DFT results

Ge2H12Ga2N2 (space group P2_1/c, No. 14) by rVV10 → computed band gap 3.45 eV
Al5N3As2 (space group R3m), on the lattice of Ga5N3As2 by DFT-r2SCAN → computed band gap 0.00 eV
CO2 (space group Pa-3) by SCAN+rVV10 → computed band gap 7.46 eV
SrCaSi4O10 (space group P1, No. 1) by DFT-HSE06 → computed band gap 6.80 eV
Ni7Al (space group I4/mmm, No. 139) by DFT-HSE06 → computed band gap 0.00 eV
VS3 (space group Cmcm) by DFT-r2SCAN (remark: not the ground state; doubtful: a missing or small moment may come from starting with too little spin, or none) → computed band gap 0.00 eV
In3Ga4AlAs8 (space group Pm, No. 6) by GW (G0W0@r2SCAN) → computed band gap 0.75 eV
Co2Cu5Al (space group R-3m), -0.75% uniaxial strain along [0001] by PBEsol+DMFT → computed band gap 0.00 eV
MoSbF6 (space group R-3, No. 148) by DFT (LDA) → computed band gap 1.12 eV
Y3GaO6 (space group Cmc2_1, No. 36) by DD-RSH-CAM → computed band gap 6.72 eV [measured: band gap = 5.49 eV (powder, UV-visible absorption)]
Mn2RuGa (space group P4/mmm) by MS-B86bl (remark: not the ground state) → computed band gap 0.00 eV
LaPdSi2 (space group Cmcm) by HISS+SOC → computed band gap 0.00 eV
SbGa3Se6 (space group P2_1/m, No. 11), keeping the SbAs3Se6 lattice by HSE06+D3(BJ) → computed band gap 1.33 eV
Ru7Co (space group Fm-3m, No. 225), +0.8% (001) biaxial strain by WC → computed band gap 0.00 eV
TeS3O8 (space group C2) by DFT-HSE06 → computed band gap 3.71 eV
AlGaSSe2 (space group Cm), Cm order with 57% unlike pairs by DFT-HSE06 → computed band gap 2.72 eV